Computed values

compound	space group	case	method	remark	result	measured
monoclinic barium ytterbium silver sulfide Ba2YbAg5S6	C2/m, no. 12	-	DFT (r2SCAN)	-	resistivity–mean free path product along the worst axis 218 ×10⁻¹⁶ Ω m²; spin polarisation of the current -19 %	-
In3Te	Imma	-	r2SCAN+rVV10	-	EF-referenced center of mass of the occupied Te 5p partial DOS -3.29 eV	-
tetragonal cesium lithium niobium sulfide CsLi2NbS4	I-42m, no. 121	-	r2SCAN+rVV10	-	average volume per atom 25.8 A^3/atom	-
SrTiPd6	P4/mmm	-	DFT (r2SCAN)	-	average volume per atom 16.6 A^3/atom	-
hexagonal cerium copper silicide CeCuSi	P63/mmc, no. 194	-	DFT (r2SCAN)	-	number of electrons in occupied 5d states per Ce atom 2.2; EF-referenced center of mass of the occupied Ce 5d partial DOS -2.47 eV; number of electrons in occupied 4f states per Ce atom 1.1; EF-referenced center of mass of the occupied Ce 4f partial DOS -0.30 eV; number of electrons in occupied 3d states per Cu atom 9.7; EF-referenced center of mass of the occupied Cu 3d partial DOS -3.40 eV	-
triclinic lithium beryllium hydride LiBeH3	P-1, no. 2	-	DFT (r2SCAN)	-	number of electrons in occupied 1s states per H atom 1.2; H 1s-band center vs. VBM (occupied states) -2.06 eV	-
rhombohedral calcium platinum antimonide Ca2Pt3Sb	R-3m, no. 166	-	DFT (r2SCAN)	-	number of electrons in occupied 5d states per Pt atom 9.2; EF-referenced center of mass of the occupied Pt 5d partial DOS -3.38 eV; number of electrons in occupied 5s states per Sb atom 1.6; EF-referenced center of mass of the occupied Sb 5s partial DOS -10.41 eV; number of electrons in occupied 5p states per Sb atom 3.7; EF-referenced center of mass of the occupied Sb 5p partial DOS -4.45 eV	-
tetragonal lanthanum silver bismuth oxide LaAgBiO	P4/nmm, no. 129	-	DFT (r2SCAN)	-	modulus of rigidity (G) 22.4 GPa; Young's modulus 60.0 GPa; Poisson ratio 0.34; D_calc 8.33 g/cm3; hydrostatic bulk modulus 60.1 GPa; universal anisotropy factor AU 2.7	-
La6FeSn2	Fm-3m	-	DFT (r2SCAN)	-	small-sphere absorption in water over the 400–700 nm range 12 μm²/μm³; small-sphere absorption in water over the 700–1350 nm range 5.9 μm²/μm³	-
Au2SeS	Cm	-	r2SCAN+rVV10	-	EFG Vzz (Se) -16.2 ×10²¹ V/m²; asymmetry parameter η of the Se EFG tensor 0.03; EFG Vzz (S) -6.26 ×10²¹ V/m²; asymmetry parameter η of the S EFG tensor 0.19; magnitude of the S quadrupole coupling constant 10.5 MHz; highest zero-field quadrupole resonance frequency of the S nuclei 5.28 MHz	-
orthorhombic niobium vanadium boride NbV2B	Cmcm, no. 63	-	DFT (r2SCAN)	metallic, and in good metals electrons carry most of the heat	ratio of bulk modulus to shear modulus 1.85; longitudinal elastic wave velocity (vl) 7.55 km/s; transverse speed of sound 4.23 km/s; mean acoustic wave velocity 4.71 km/s; TD 604 K; minimum lattice thermal conductivity 1.7 W/(m·K)	-
trigonal cesium calcium thulium chloride CsCaTmCl6	P312, no. 149	-	hybrid DFT (HSE06)	4f levels left out	calculated energy gap 7.17 eV	-
orthorhombic yttrium copper sulfide Y3CuS2	Immm, no. 71	-	DFT (r2SCAN)	-	net magnetic moment μ 0.06 μB per atom	-
monoclinic Bi2Sc6SbSe3	C2/m, no. 12	-	DFT (r2SCAN)	-	formation energy from the elements -1.34 eV atom⁻¹	-
C24H20BRb	I-42m	-	r2SCAN+rVV10	-	E_hull 133 meV atom⁻¹; cohesive energy 5.23 eV atom⁻¹; D_calc 1.39 g/cm3	-
hexagonal GdBr2F	P63/mmc, no. 194	155Gd Mössbauer parameters	r2SCAN+rVV10	-	Gd isomer shift relative to the SmPd3 source 0.62 mm/s; eQV_zz(Gd) 6.88 mm/s; EFG Vzz (Gd) 15.6 ×10²¹ V/m²; asymmetry parameter η of the Gd EFG tensor 0.00	-
monoclinic Ru2Ba2Si2C	C2/m, no. 12	-	DFT (r2SCAN)	-	unscreened free-carrier plasma energy ħω_p 3.27 eV; unscreened plasma energy (minimum over polarisation directions) 2.15 eV; position of the lowest plasmon resonance 11.63 eV; solar absorptance αs (opaque) 57 %; fraction of daylight transmitted by a 10-nm-thick film 38 %; spectral width of the hyperbolic regime 0.00 eV	-
orthorhombic ordered PdSn0.5Ge0.5	Pmc21, no. 26	-	DFT (r2SCAN)	-	Im ε_inter at ħω = 0.5 eV 61; Im ε_inter at ħω = 0.75 eV 39; Im ε_inter at ħω = 1 eV 34; Im ε_inter at ħω = 1.25 eV 27; Im ε_inter at ħω = 1.5 eV 24; Im ε_inter at ħω = 2 eV 25	-
orthorhombic Na5AsS4Cl2	Amm2, no. 38	-	r2SCAN+rVV10 shifted to the HSE06 gap	-	refractive index na at 589 nm 1.87; refractive index at 589 nm for light polarized along b 1.91; refractive index n in the crystallographic c direction at λ = 589 nm 1.92	-
monoclinic Fe2PO4Cl	C2/c, no. 15	-	r2SCAN+U	-	average volume per atom 13.7 A^3/atom	volume = 13.54 Å³/atom (diffraction)
monoclinic yttrium manganese protactinium oxide YMn2PaO8	C2, no. 5	-	hybrid DFT (HSE06)	-	magnitude of the largest Mn magnetic moment within atomic spheres 2.62 Bohr magnetons	-
orthorhombic platinum indium boride Pt7InB2	C222, no. 21	-	DFT (r2SCAN)	-	unscreened free-carrier plasma energy ħω_p 4.07 eV; unscreened plasma energy (minimum over polarisation directions) 2.90 eV; position of the lowest plasmon resonance 21.52 eV; −ε′/ε″ (633 nm) 0.08; solar absorptance αs (opaque) 39 %; fraction of daylight transmitted by a 10-nm-thick film 22 %	-
TlZnPO4	P21	-	DFT (r2SCAN)	-	splitting of the top two valence bands 0.00 eV	-
rhombohedral lithium iron germanide LiFe6Ge4	R-3m, no. 166	-	DFT (r2SCAN)	-	average interband dielectric loss factor ε″ over the 800–2500 nm band 36	-
hexagonal potassium neptunium oxide K5Np3O12	P-62m, no. 189	-	r2SCAN+U	-	Np-6d N(EF) per eV per Np atom 0.006; Np-5f N(EF) per eV per Np atom 3.99; O-2p N(EF) per eV per O atom 0.17	-
La5BiSb4	R-3m	-	r2SCAN+rVV10	-	Fermi-level density of states g(EF) in the presence of SOC 0.13 per eV per atom	-
monoclinic Zr3C2O	C2/m, no. 12	-	DFT (r2SCAN)	-	Im ε_inter at ħω = 3 eV 5.0; Im ε_inter at ħω = 5 eV 8.8	-
tetragonal intermetallic Ta3Rh2Ir	P4/mmm, no. 123	-	DFT (r2SCAN)	-	modulus of rigidity (G) 96.2 GPa; Young's modulus 258 GPa; Poisson ratio 0.34; D_calc 16.6 g/cm3; hydrostatic bulk modulus 269 GPa; universal anisotropy factor AU 1.1	-
tetragonal Li3B5O10H2	P41212, no. 92	-	DFT (r2SCAN)	-	elastic constant C11 112 GPa; elastic constant C12 48.9 GPa; elastic constant C13 55.2 GPa; elastic constant C33 160 GPa; elastic constant C44 39.0 GPa; elastic constant C66 46.0 GPa	-
triclinic C3H9Cl2N5	P-1, no. 2	-	r2SCAN+SOC	-	r2SCAN gap with SOC 4.17 eV	-
monoclinic rubidium telluride Rb2Te5	C2/m, no. 12	-	r2SCAN+rVV10	-	EFG Vzz (Rb) -2.07 ×10²¹ V/m²; asymmetry parameter η of the Rb EFG tensor 0.33; magnitude of the Rb quadrupole coupling constant 6.67 MHz; highest zero-field quadrupole resonance frequency of the Rb nuclei 3.39 MHz	-
In2Te3	Cm	-	r2SCAN+rVV10	elastically unstable	elastic constant C44 -4.0 GPa; elastic constant C55 7.5 GPa; elastic constant C66 11.1 GPa; elastic constant C15 9.5 GPa; elastic constant C25 6.9 GPa; elastic constant C35 6.1 GPa	-